Calculated properties

[r2SCAN+rVV10] TaLi2N2 (space group #164): total magnetic moment per atom = 0.00 Bohr magnetons per atom
[r2SCAN+rVV10, for the best-conducting or the mean polarisation] NbPSe (space group #71) (remark: above a zero of ε1 at 0.71 eV that is too damped to count): lowest plasmon resonance energy (max-conductivity or avg. polarization) = 20.93 eV
[DFT (r2SCAN)] Al2PtPd (space group #225): volume per atom = 14.3 Å³ per atom
[hybrid DFT (HSE06)] γ-CuBr: volume per atom = 23.5 Å³ per atom; vs experimental value: volume 23.09 Å³/atom (diffraction)
[DFT (r2SCAN)] MoTaBaP2 (space group #119): total magnetic moment per atom = 0.00 Bohr magnetons per atom
[DFT (r2SCAN)] RuTa2H (space group #140): formation enthalpy = -0.21 eV atom⁻¹
[DFT (r2SCAN)] NaScSn (space group P4/nmm): calculated electronic band gap = 0.48 eV
[a learned potential, which relaxed it where DFT didn't] AgPt3Ba2 (space group #194): volume of the structure optimised with an ML potential alone = 21.43 Å³ per atom, formation energy of the structure optimised solely with a machine-learnt potential = -0.596 eV atom⁻¹, energy above the convex hull after relaxation with a machine-learned potential alone = 37 meV/atom
[DFT (r2SCAN)] pyroxene-type GaBiO3: volume per atom = 13.9 Å³ per atom
[DFT (r2SCAN)] Cu3TeS2 (space group P3m1): total magnetic moment per atom = 0.00 Bohr magnetons per atom
[hybrid DFT (HSE06)] SnPSeS2 (space group Pc): calculated minimum vertical gap between the valence and conduction bands = 2.40 eV, bandgap calculated with spin–orbit coupling (SOC) = 2.18 eV
[DFT (r2SCAN)] GaLiNa2F6 (space group #146) (remark: without LO-TO splitting): ω_max(Γ) = 556 cm⁻¹
[Boltzmann equation in PET-MAD, on a structure that the potential relaxed and DFT didn't] SrBi2O6 (space group P-31m), temperature: 300: isotropic average of the lattice thermal conductivity κ_l at 300 K from MLP-based BTE calculations = 6.03 W/m-K, lattice thermal conductivity along the most conductive direction at 300 K from the Boltzmann transport equation with a machine-learned potential = 7.18 W/m-K, LTC in the most thermally resistive direction at 300 K from the phonon Boltzmann equation with MLIP force constants = 3.73 W/m-K, ratio of maximum to minimum directional lattice thermal conductivity at 300 K from the Boltzmann transport equation with a machine learning interatomic potential = 1.93, average lattice thermal conductivity without isotope scattering at 300 K from the Boltzmann transport equation with a machine-learned interatomic potential = 6.04 W/m-K, MLIP-BTE average phonon linewidth normalized by frequency at 300 K = 1.2 %
[DFT (r2SCAN)] PbAl5Ba5 (space group #187): crystal density = 4.74 g cm⁻³, energy above the convex hull of competing phases = -17 meV/atom, E_coh = 3.25 eV atom⁻¹, density of states at the Fermi energy = 0.33 per eV per atom
[r2SCAN+rVV10] Ti2PbCaO6 (space group #26): crystal density = 6.21 g cm⁻³, energy above the convex hull of competing phases = 18 meV/atom, E_coh = 6.26 eV atom⁻¹
[rev-vdW-DF2] HfSiSe (space group #129): total magnetic moment per atom = 0.00 Bohr magnetons per atom
[DFT-PBEsol] Cu2KSe2 (space group #139): electron-phonon resistivity at 300 K = 49.7 μΩ cm
[DFT (r2SCAN)] LaTiNbO6 (space group Cc): total magnetic moment per atom = 0.00 Bohr magnetons per atom
[DFT (r2SCAN)] BaH4O6 (space group #15) (remark: without LO-TO splitting): ω_max(Γ) = 2971 cm⁻¹
[r2SCAN+rVV10] Be(N3)Br (space group C2/c): static relative permittivity = 4.7
[r2SCAN, fully quasi-harmonic] fluorite-type NbH2: α_V/3 at 300 K (r2SCAN, full QHA) = 5.8 ×10⁻⁶ K⁻¹
[r2SCAN+D4] TiO5C2 (space group #44): calculated electronic band gap = 3.38 eV
[DFT (r2SCAN)] antiperovskite Sr3SnO (space group Pm-3m): crystal density = 4.84 g cm⁻³, energy above the convex hull of competing phases = -55 meV/atom, E_coh = 3.98 eV atom⁻¹, density of states at the Fermi energy = 0.00 per eV per atom; vs experimental value: density 4.78 g/cm³ (perovskite type)
[DFT (r2SCAN)] Sr3Cu2O4Br2 (space group I4/mmm): smallest principal value of ħω_p = 0.05 eV, solar absorption efficiency of a flat surface = 71 %, localised surface plasmon Q factor (−ε_1/ε_2) for 633 nm light = 0.00, spectral reflectance at 633 nm = 11 %, difference in %R between polarizations (λ = 633 nm) = 1 points
[DFT (r2SCAN)] NaNbO4H2 (space group #7): calculated minimum vertical gap between the valence and conduction bands = 3.96 eV
[G0W0@r2SCAN] RbTaO4H2 (space group #40): smallest direct quasiparticle gap from G0W0 on top of r2SCAN = 5.76 eV, E_g,dir − E_g (G0W0 on r2SCAN) = 0.61 eV
[r2SCAN+rVV10] Ba4N2HCl (space group #166): total magnetic moment per atom = 0.00 Bohr magnetons per atom
[DFT (r2SCAN)] RhMg2P (space group #225): formation enthalpy = -0.28 eV atom⁻¹
[DFT (r2SCAN)] Pt2ZrMg (space group #225): width of the hyperbolic energy window = 0.00 eV, chroma = 11, CIE L* = 69, color coordinate a* = 10, CIELAB yellow-blue coordinate b* = 3, smallest principal value of ħω_p = 6.60 eV
[DD-r2SCANH with spin-orbit coupling] pyrochlore Lu2Ge2O7 (space group #227): calculated electronic band gap = 6.47 eV
[DFT (r2SCAN)] Ba2HfSnO6 (space group Fm-3m): total magnetic moment per atom = 0.00 Bohr magnetons per atom
[DFT (r2SCAN)] YbSiF6 (space group R-3): volume per atom = 13.5 Å³ per atom